According to r2SCAN+rVV10, monoclinic Tl₃CrSe₃ [#11] has a maximum atomic magnetic moment μ_max of 2.95 μB, a μ_0M_s of 0.00 T and a FM stabilisation energy against the most favourable competing order of -3 meV per magnetic atom.

According to r2SCAN0, monoclinic Sr₈Ca₇AuO₁₆ [#12] has a maximum atomic magnetic moment μ_max of 0.37 μB, a μ_0M_s of 0.02 T and a FM stabilisation energy against the most favourable competing order of -0.3 meV per magnetic atom.

At the r2SCAN+U+rVV10 level, Cu17Al16Si4O42 [Cm] (remark: the magnetic order is undecided) shows a maximum atomic magnetic moment μ_max of 0.74 μB, a μ_0M_s of 0.04 T, a magnitude of the spin polarisation P at the Fermi energy of 100 % and a FM stabilisation energy against the most favourable competing order of -1 meV per magnetic atom.

Experimentally, CrB2 (P6/mmm) has an ordered moment of 0.5 μB (hexagonal C32 (AlB2-type), single crystal, for Cr, neutron scattering). According to r²SCAN, AlB2-type chromium diboride has a maximum atomic magnetic moment μ_max of 1.91 μB, a μ_0M_s of 0.00 T, a magnitude of the spin polarisation P at the Fermi energy of 0.00 % and a FM stabilisation energy against the most favourable competing order of -28 meV per magnetic atom.

According to HSE, tetragonal Cu₁₀Mn₂Sb₄S₁₃ [#121] has a maximum atomic magnetic moment μ_max of 4.27 μB, a μ_0M_s of 0.00 T and a FM stabilisation energy against the most favourable competing order of -20 meV per magnetic atom.

At the r²SCAN level, Ti6NiPd [F4132] (remark: the magnetic order is undecided) shows a maximum atomic magnetic moment μ_max of 0.40 μB, a μ_0M_s of 0.00 T, a magnitude of the spin polarisation P at the Fermi energy of 3 % and a FM stabilisation energy against the most favourable competing order of -6 meV per magnetic atom.

At the r²SCAN level, L12 TiCo₃ shows a maximum atomic magnetic moment μ_max of 1.33 μB, a μ_0M_s of 0.71 T and a magnitude of the spin polarisation P at the Fermi energy of 93 %.

At the r²SCAN level, hexagonal Ti₃AsS₃ [#176] (remark: the magnetic order is undecided) shows a maximum atomic magnetic moment μ_max of 0.31 μB, a μ_0M_s of 0.00 T, a magnitude of the spin polarisation P at the Fermi energy of 0.00 % and a FM stabilisation energy against the most favourable competing order of -4 meV per magnetic atom.

At the r²SCAN level, triclinic GdBeBO₄ [#1] (remark: the magnetic order is undecided) shows a maximum atomic magnetic moment μ_max of 6.87 μB, a μ_0M_s of 0.00 T and a FM stabilisation energy against the most favourable competing order of -1 meV per magnetic atom.

According to r²SCAN, cubic TiReCo₂ [#225] has a maximum atomic magnetic moment μ_max of 1.80 μB, a μ_0M_s of 0.98 T, a magnitude of the spin polarisation P at the Fermi energy of 25 % and a FM stabilisation energy against the most favourable competing order of 64 meV per magnetic atom.

According to r²SCAN, Li47MoO24 [Pm] (remark: the magnetic order is undecided) has a maximum atomic magnetic moment μ_max of 1.57 μB, a μ_0M_s of 0.06 T and a FM stabilisation energy against the most favourable competing order of -0.7 meV per magnetic atom.

According to r²SCAN, triclinic Ba₂Ca₁₃Ti₁₅Tc₂O₄₈ [#1] (remark: the magnetic order is undecided) has a maximum atomic magnetic moment μ_max of 3.35 μB, a μ_0M_s of 0.03 T and a FM stabilisation energy against the most favourable competing order of -4 meV per magnetic atom.

At the r²SCAN level, orthorhombic V₁₇Si₄₀ [#21] (remark: the magnetic order is undecided) shows a maximum atomic magnetic moment μ_max of 0.14 μB, a μ_0M_s of 0.03 T, a magnitude of the spin polarisation P at the Fermi energy of 6 % and a FM stabilisation energy against the most favourable competing order of 0.0 meV per magnetic atom.

According to HSE, MnSn2O5 [Cc] has a maximum atomic magnetic moment μ_max of 4.05 μB, a μ_0M_s of 0.00 T and a FM stabilisation energy against the most favourable competing order of -10 meV per magnetic atom.

According to r²SCAN, monoclinic Gd₂MgSiO₆ [#14] has a maximum atomic magnetic moment μ_max of 6.86 μB, a μ_0M_s of 0.00 T and a FM stabilisation energy against the most favourable competing order of -2 meV per magnetic atom.

According to r²SCAN, Sr2La6O9 [R-3m] (remark: the magnetic order is undecided) has a maximum atomic magnetic moment μ_max of 0.09 μB, a μ_0M_s of 0.05 T and a magnitude of the spin polarisation P at the Fermi energy of 41 %.